Calculated properties

At the DFT-PBEsol level, MoIr5 (space group Cmmm) shows a cell volume per atom of 14 Å3/atom.

According to PET-MAD-S 1.6 (machine-learned potential), WC-type molybdenum phosphide ([1-100] axis strained uniaxially by +0.8%) has a cell volume per atom of 14 Å3/atom. Measurements on unstrained MoP (P-6m2) find a volume of 14.35 Å³/atom (diffraction).

According to DFT (r2SCAN), phenacite-type germanium(IV) nitride (remark: without LO-TO splitting) has a top zone-centre optical mode of 914 cm-1. In experiments on Ge3N4 (Fd-3m), the highest zone-centre phonon is 854 cm⁻¹ (polycrystal, Raman).

At the PET-MAD-S 1.6 (machine-learned potential) level, Ir3In (space group Pm-3m) shows a Hill shear modulus of 80.93 GPa, a VRH Young's modulus of 217.4 GPa, a c11 of 294.2 GPa, a c12 of 200.0 GPa, a c44 of 116.3 GPa and a Poisson's ratio (Hill) of 0.343.